| Compound | Space group | System | Method | Remark | Result | experimental value |
|---|---|---|---|---|---|---|
| orthorhombic silver aluminate | - | - | HSE06 | - | formation energy -1.98 eV/atom | - |
| Ti2NbCo6Ga3 intermetallic | Immm | - | MACE-MPA-0 (machine-learned potential) | - | formation energy -0.46 eV/atom | - |
| ZrCo2Sn intermetallic | I4/mmm | - | r2SCAN | - | calculated band gap 0.00 eV | - |
| AlIn2GaPSb3 | Pm | - | PBEsol | - | density of states within about 0.4 eV of the Fermi level 0.124 states/eV per atom; shear modulus (Hill average) 23.42 GPa; Young's modulus (Hill average) 60.74 GPa; highest zone-centre vibration of the computed cell 345.9 cm⁻¹; energy of mixing from In3GaPSb3 and Al3GaPSb3 in the Amm2 structure 14.12 meV/atom; Poisson's ratio (Hill average) 0.297 | - |
| NbIr | P4/mmm | -0.8% biaxial strain in the (110) plane | PBEsol | - | volume 15.5 Å³/atom | unstrained NbIr (P4/mmm): volume 15.66 Å³/atom (diffraction) |
| zincblende boron phosphide | F-43m | -2.4% (111) biaxial strain | r2SCAN+D3(BJ) | - | energy relative to the unstrained cell 21.67 meV/atom; mean in-plane stress, positive in tension -12.56 GPa | - |
| ZrSnPt3Se10 | P3m1 | at 1.5 GPa | HSE06+D3(BJ) | - | calculated band gap 0.00 eV | - |
| Re2MoS5Se | Cm | - | r2SCAN+D3(BJ) | - | formation energy -0.64 eV/atom | - |
| Zn2VN3 | Cmc21 | on the lattice of Zn2TaN3 | HSE06 | - | calculated band gap 2.33 eV | Zn2VN3 (alloy, P63mc): band gap 2.15 eV (film, optical transmittance edge) |
| ScNbO4 (scandium niobate) | I4_1/a | - | PET-OMAD-S (machine-learned potential) | - | volume 10.8 Å³/atom | - |
| γ-InSe | R3m | +3% shear strain between [1-100] and [0001] | HSE06+D3 | - | calculated smallest direct gap 1.208 eV; energy relative to the unstrained cell 0.518 meV/atom; shear stress 0.194 GPa | unstrained InSe (rhombohedral, R3m): smallest direct gap 1.35 eV |
| wurtzite zinc telluride | P6_3mc | -2.4% (10-10) biaxial strain | DD-r2SCANH | - | calculated band gap 2.48 eV | ZnTe (P63mc): band gap 2.3 eV (nanostructure, micro-photoluminescence of single nanowires at room temperature) |
| CoNi5 intermetallic | Cmmm | fixed CoCu5 cell | r2SCAN | - | lowest optical phonon at the zone centre (negative if imaginary) 157.0 cm⁻¹ | - |
| lead tin sulfide (Pb3SnS4) | Amm2 | +1.6% biaxial strain parallel to (001), zero out-of-plane strain | r2SCAN+rVV10 | without LO-TO splitting | highest zone-center phonon frequency 266 cm-1 | - |
| CdI2-type SiS2 | P-3m1 | +0.75% uniaxial strain along [11-20] | r2SCAN+D3(BJ) | - | lattice constant a 3.275 Å; lattice constant c 5.832 Å; density 2.814 g/cm³; mean distance to the nearest neighbour 2.294 Å; shortest distance from S to its first shell of neighbours 2.294 Å; longest distance from S to its first shell of neighbours 2.307 Å | unstrained SiS2 (orthorhombic, Ibam): density 2.02 g/cm³ |
| K2Be2PAs | P-6m2 | - | LDA+SOC | doubtful | mean electron effective mass 0.28 m_e | - |
| InAl2PAs2 | I-4m2 | - | PBEsol | - | elastic constant C13 54.80 GPa; elastic constant C33 99.54 GPa; elastic constant C44 45.97 GPa; Poisson's ratio (Hill average) 0.284; Vickers hardness (empirical estimate) 5.398 GPa; longitudinal speed of sound in a polycrystal 5.382 km/s | - |
| AlSiCN | P3m1 | -1.6% [11-20] uniaxial strain | r2SCAN | - | lattice constant a 3.086 Å; lattice constant c 5.030 Å; density 3.279 g/cm³; mean distance to the nearest neighbour 1.840 Å; shortest distance from Al to its first shell of neighbours 1.889 Å; longest distance from Al to its first shell of neighbours 1.999 Å | - |
| strontium cobalt silicide (SrCoSi) | P4/nmm | - | PBEsol | - | elastic constant C33 37.84 GPa; elastic constant C44 21.77 GPa; Drude plasma energy (mean over directions) 3.374 eV; Drude plasma energy (in the basal plane) 3.178 eV; Drude plasma energy (along c) 3.735 eV; resistivity times mean free path, ρλ (mean over directions) 18.93 10⁻¹⁶ Ω m² | - |
| Ra2MgF6 | I4/mmm | - | r2SCAN | - | density 6.912 g/cm³; mean distance to the nearest neighbour 2.285 Å; lattice constant a 4.109 Å; lattice constant c 16.80 Å; mean distance from the Ra site to its 12 nearest neighbours 2.954 Å | - |
| Sn4CdSeTe4 | R3m | - | HSE12 | - | calculated smallest direct gap 0.521 eV; hole mass (harmonic mean over directions) 0.567 m_e | - |
| HgTlInSnBr4 | Cm | - | PBEsol | - | calculated band gap 1.02 eV | - |
| CuInSn intermetallic | F-43m | - | PBEsol | - | elastic Debye temperature 217.2 K | - |
| Zr3W intermetallic | Pm-3n | - | r2SCAN+SOC | - | calculated band gap 0.00 eV | - |
| cesium rubidium lanthanum oxide (CsRbLa2O4) | P-6m2 | - | SevenNet-0 (machine-learned potential) | - | shear modulus (Hill average) 25.19 GPa; Young's modulus (Hill average) 66.59 GPa; elastic constant C11 129.2 GPa; elastic constant C12 57.63 GPa; elastic constant C13 27.94 GPa; elastic constant C33 92.57 GPa | - |
| copper silicide (Cu4Si) | I4/m | - | r2SCAN | - | lowest optical phonon at the zone centre (negative if imaginary) 130.8 cm⁻¹ | - |
| lead mercury sulfide (Pb5HgS6) | P-3m1 | - | SevenNet-l3i5 (machine-learned potential) | doubtful: the cell is unstable against strain in DFT | elastic constant C11 5.30 GPa; elastic constant C12 118.6 GPa; elastic constant C13 45.26 GPa; elastic constant C33 79.93 GPa; elastic constant C44 -65.98 GPa | - |
| potassium manganese selenide (KMnSe2) | I-4m2 | fixed KMnTe2 cell | PBEsol | - | density of states within about 0.2 eV of the Fermi level 0.496 states/eV per atom; mean Fermi velocity 2.905 10⁵ m/s; spin polarisation near the Fermi level 100 %; largest spin moment on one atom 3.737 μB | - |
| Hf6Al3C2N | C2/m | - | PET-OMat-S (machine-learned potential) | - | transverse speed of sound in a polycrystal 2.870 km/s; elastic Debye temperature 373.0 K | - |
| Mg5PdSn intermetallic | P4/mmm | - | PET-MAD-S 1.6 (machine-learned potential) | - | lowest optical phonon at the zone centre (negative if imaginary) 97.61 cm⁻¹ | - |
| sodium lithium indium telluride (NaLiIn2Te4) | I-4 | - | PET-OMAD-S (machine-learned potential) | - | volume 35.3 Å³/atom | - |
| YBO3 | Pnma | - | PBEsol | doubtful: it relaxed to a cell whose proportions differ from the given one's by over 8% | lowest optical phonon at the zone centre (negative if imaginary) -749.6 cm⁻¹; mean electronic relative permittivity 4.300; long-wavelength refractive index (mean over directions) 2.074 | - |